With DFT-r2SCAN, we obtain for OsSbSe (space group P21/c) an energy of formation of -0.2 eV/atom.

Calculations on triclinic Li3Ni8Si4O20 (space group P-1) with r²SCAN+U yield a volume of 9 Å³/atom.

In the lab, Th2N2Te (I4/mmm) shows a density of 9.44 g/cm³ (U2N2Sb type, X-ray density, X-ray diffraction). Calculations on tetragonal Th2N2Te (space group I4/mmm) with rev-vdW-DF2 yield a density of 9.44 g/cm³.

Calculations on hexagonal FeRhO3 (space group P6_3/mmc) with PBE+U yield an energy of formation of -1.3 eV/atom.

With DFT-r2SCAN, we obtain for tetragonal ThNiSi (space group I4_1md) a net moment of 0.0 μB/atom.

Calculations on monoclinic PtAuSe3 (space group C2/m) with r²SCAN+rVV10 yield an energy of formation of -0.3 eV/atom.

With DFT-r2SCAN, we obtain for rhombohedral Y2VReN6 (space group R3) an energy of formation of -1.1 eV/atom.

In experiments on ZrAl2 (P63/mmc), the formation enthalpy is -169 kJ/mol (give or take 0.023, at 298 K, by solution calorimetry). With DFT-r2SCAN, we obtain for ZrAl2 (space group Fd-3m) an energy of formation of -0.6 eV/atom.

Experiment gives BaCrO4 (Pnma) a formation enthalpy of -2.521 eV/atom (298 K). With r²SCAN+U, we obtain for BaCrO4 (space group I41/a) (no spin) an energy of formation of -2.5 eV/atom.

With DFT-r2SCAN, we obtain for trigonal WMoReB6 (space group P3m1) a bulk modulus of 332 GPa.

With r²SCAN+U, we obtain for Ruddlesden-Popper Sr3Fe2O7 a density of 5.41 g/cm³, an energy above competing phases of -3 meV/atom and a states at Fermi level of 0.09 per eV per atom.

Calculations on chalcopyrite CuBSe2 (space group I-42d) with DFT-r2SCAN yield an energy of formation of -0.2 eV/atom.